V$_{Ba}^{0}$ in BaNi$_2$P$_4$ (I4/mmm) (pure-element reservoirs, 28-atom supercell) was studied in PBEsol, where its defect formation enthalpy ΔH$_f$ equals 3.92 eV.

Cd$_2$ZnS$_2$Se (I$\bar{4}$m2) was studied in PBEsol, where its computed electronic band gap equals 0.92 eV.

Mg$_5$Zn$_3$O$_8$ (I4/mmm) was studied in PBEsol+D3(BJ), where its formation energy referenced to the Fm$\bar{3}$m phases of ZnO and MgO equals -20.44 meV/atom.

lithium metaaluminate (Pna2$_1$) was studied in SevenNet-l3i5 (machine-learned potential), where its V/N equals 10.5 Å3/atom. When LiAlO2 (P41212) is measured, the volume is 10.43 Å³/atom (345 K, diffraction).